DFT results

Compound	Symmetry	Case	observed	Method	Remark	Theoretical bandgap energy [eV]
Cs2RhBr5	P4/mmm	on the lattice of Cs2RhCl5	-	WC	-	0.00
HfSnS3Se	#8	-0.8% [010] uniaxial strain	-	LDA	-	0.00
Cu2Ge2SSe3	#65	-	-	HSE06	-	0.00
PbGe3SSe3	Cm	-0.75% uniaxial strain along [010]	-	HISS	-	0.74
TlPtAsO6	P312	-	-	PBEsol	-	0.00
lead ferrotantalate (Pb2FeTaO6)	#25	+1% [001] uniaxial strain	-	LAK	not the ground state	0.65
CaPb2Hf3O9	#65	3 GPa	-	DSH	doubtful: the k-points may have missed a band edge, or a crossing of bands	4.98
Ti6Al3C2N	#182	-1.5% (0001) biaxial strain	-	r2SCAN	-	0.00
ZnHg4S2Se3	Imm2	-	-	HSE06	-	0.37
C9H7As3	#2	2 GPa	-	TM	-	0.64
C30H36Br2N2O4	P-1	at 0.5 GPa	-	vdW-DF2	-	1.71
CuZrF6	P21/c	-	-	PBEsol	-	0.00
Al8P4As3Sb	#156	-	-	HSE06	-	0.94
In4GaB2N7	Imm2	-	-	HSE06	-	1.31
SrPtGa2Si	#107	10 GPa	-	HSE06	-	0.00
URhP2	#129	-	-	HSE06	-	0.00
Ba2CdO3	#139	-	-	HSE06	-	2.86
Mo3Pt5	#25	-	-	HSE06	-	0.00
Hg2Mg4S3Se3	#156	-	-	GLLB-SC	-	1.92
vanadium(II) selenide (VSe)	#63	-	-	HSE06	-	2.44
cubic antiperovskite Ca3GeO	#221	4 GPa	Ca3GeO (Imma): optical gap = 0.8 eV (from a Tauc plot for a direct gap, at room temperature, by diffuse reflectance, on a pressed powder)	HSE06	-	0.44
PtSCl2	#2	biaxially strained by +2.4% in the (100) plane, cell otherwise fixed	-	DD-RSH-CAM	-	3.63
YPb2	#63	-	-	PBEsol	-	0.00
NbPt3S4Se4	#187	-	-	HSE06+D3(BJ)	-	0.00